DFT results

Within HSE, orthorhombic Mg2Zn3SSe4 [Imm2] is found to have a V/N of 24 Å³/atom.
orthorhombic SrMoO4 [Cmcm] was studied in SevenNet-l3i5 (machine-learned potential), where its V/N equals 17 Å³/atom. Experimentally, SrMoO4 (I41/a) has a volume of 14.55 Å³/atom (diffraction).
monoclinic Y2Ga3ScN6 [C2] was studied in r²SCAN, where its V/N equals 12 Å³/atom.
MgSc4Ag [P4/mmm] was studied in r²SCAN, where its V/N equals 23 Å³/atom.